MoCo2Cu (I4/mmm)
functional: MACE-MPA-0 (machine-learned potential)
remark: without LO-TO splitting
highest phonon wavenumber at q = 0 (without LO–TO splitting): 240 1/cm

MoSrBa2O6 (Fm-3m)
functional: LDA
remark: without LO-TO splitting
highest phonon wavenumber at q = 0 (without LO–TO splitting): 842 1/cm

ordered Mg0.2Hg0.8S0.8Te0.2 (I-4m2)
functional: MACE-MPA-0 (machine-learned potential)
remark: without LO-TO splitting
highest phonon wavenumber at q = 0 (without LO–TO splitting): 294 1/cm

Ru11Si5 (Pm-3m)
functional: PBEsol
remark: without LO-TO splitting
highest phonon wavenumber at q = 0 (without LO–TO splitting): 384 1/cm

Sn3Cu7Co2 (Imm2)
functional: MACE-MPA-0 (machine-learned potential)
remark: without LO-TO splitting
highest phonon wavenumber at q = 0 (without LO–TO splitting): 209 1/cm

Re3Ge (Pm-3n)
functional: vdW-DF
remark: without LO-TO splitting
highest phonon wavenumber at q = 0 (without LO–TO splitting): 198 1/cm

vacancy-ordered double perovskite rubidium chloroplatinate, +0.5% biaxial strain in the (001) plane
functional: r2SCAN
remark: without LO-TO splitting
highest phonon wavenumber at q = 0 (without LO–TO splitting): 338 1/cm

HfCoNiSi2 (Cccm)
functional: MACE-MPA-0 (machine-learned potential)
remark: without LO-TO splitting
highest phonon wavenumber at q = 0 (without LO–TO splitting): 479 1/cm

2H-strontium nickelate
functional: PET-OMat-S+D3(BJ) (machine-learned potential)
remark: without LO-TO splitting
highest phonon wavenumber at q = 0 (without LO–TO splitting): 656 1/cm

CoV8 (I4/mmm)
functional: PET-OMat-S (machine-learned potential)
remark: without LO-TO splitting
highest phonon wavenumber at q = 0 (without LO–TO splitting): 298 1/cm

ZrCdCu2Te4 (Aem2)
functional: HSE06
remark: without LO-TO splitting
highest phonon wavenumber at q = 0 (without LO–TO splitting): 233 1/cm

WCo2Ge2 (I4/mmm)
functional: PET-OMat-S (machine-learned potential)
remark: without LO-TO splitting
highest phonon wavenumber at q = 0 (without LO–TO splitting): 348 1/cm

GaZn3Pd4Ba2 (P-4m2)
functional: SevenNet-0 (machine-learned potential)
remark: without LO-TO splitting
highest phonon wavenumber at q = 0 (without LO–TO splitting): 152 1/cm

CuS2 (R-3m)
functional: rev-vdW-DF2
remark: without LO-TO splitting
highest phonon wavenumber at q = 0 (without LO–TO splitting): 271 1/cm
measured: CuS2 (Pa-3): highest zone-centre phonon 512 cm⁻¹ (powder, Raman scattering in a diamond anvil cell)

magnesium boronitride (Mg3BN3) (P4/mmm), +0.75% biaxial strain in the (100) plane
functional: SOGGA11
remark: without LO-TO splitting
highest phonon wavenumber at q = 0 (without LO–TO splitting): 1734 1/cm

BiInCuAu3 (P3m1)
functional: PET-OMat-S (machine-learned potential)
remark: doubtful: it relaxed to a cell whose proportions differ from the given one's by over 8%; without LO-TO splitting
highest phonon wavenumber at q = 0 (without LO–TO splitting): 179 1/cm

Cu5Ir3Ti8 (P4mm)
functional: SevenNet-0 (machine-learned potential)
remark: without LO-TO splitting
highest phonon wavenumber at q = 0 (without LO–TO splitting): 264 1/cm

Ta3Co2 (I4/mmm)
functional: EAM (force field)
remark: without LO-TO splitting
highest phonon wavenumber at q = 0 (without LO–TO splitting): 216 1/cm

C14H10B2Cl4O4 (P-1)
functional: r2SCAN+D3(BJ)
remark: without LO-TO splitting
highest phonon wavenumber at q = 0 (without LO–TO splitting): 3216 1/cm

PtLaAs (I41md)
functional: BEEF-vdW
remark: without LO-TO splitting
highest phonon wavenumber at q = 0 (without LO–TO splitting): 216 1/cm

Pd4Pt3 (R3)
functional: PBEsol
remark: without LO-TO splitting
highest phonon wavenumber at q = 0 (without LO–TO splitting): 211 1/cm

Li2PtY3 (P-3m1)
functional: SevenNet-0 (machine-learned potential)
remark: without LO-TO splitting
highest phonon wavenumber at q = 0 (without LO–TO splitting): 259 1/cm

RhPdIn2 (Fm-3m)
functional: PBEsol
remark: without LO-TO splitting
highest phonon wavenumber at q = 0 (without LO–TO splitting): 161 1/cm

BeNa2GeSb2 (P3m1)
functional: PET-OMAD-S (machine-learned potential)
remark: without LO-TO splitting
highest phonon wavenumber at q = 0 (without LO–TO splitting): 549 1/cm

Pb4AgAu3 (R3m)
functional: SevenNet-l3i5 (machine-learned potential)
remark: without LO-TO splitting
highest phonon wavenumber at q = 0 (without LO–TO splitting): 95 1/cm

C2Cl16Si6 (P-1), at 3 GPa
functional: r2SCAN+D3(BJ)
remark: without LO-TO splitting
highest phonon wavenumber at q = 0 (without LO–TO splitting): 905 1/cm

InGa5AsBi5 (P3m1)
functional: PET-MAD-S 1.6 (machine-learned potential)
remark: without LO-TO splitting
highest phonon wavenumber at q = 0 (without LO–TO splitting): 240 1/cm

Pb3CdSe4 (P4/mmm)
functional: GFN1-xTB (tight binding)
remark: without LO-TO splitting
highest phonon wavenumber at q = 0 (without LO–TO splitting): 169 1/cm

Cd3WN4 (I-42m)
functional: MACE-MPA-0 (machine-learned potential)
remark: without LO-TO splitting
highest phonon wavenumber at q = 0 (without LO–TO splitting): 864 1/cm

MoCr4Ti2Ta (Pmmm)
functional: PBEsol
remark: without LO-TO splitting
highest phonon wavenumber at q = 0 (without LO–TO splitting): 316 1/cm

C9H8INO2S (P-1), at 3 GPa
functional: PET-MAD-S 1.6+D3(BJ) (machine-learned potential)
remark: without LO-TO splitting
highest phonon wavenumber at q = 0 (without LO–TO splitting): 3170 1/cm

Pb3GeS3Se (R3m)
functional: PET-OMAD-S (machine-learned potential)
remark: without LO-TO splitting
highest phonon wavenumber at q = 0 (without LO–TO splitting): 226 1/cm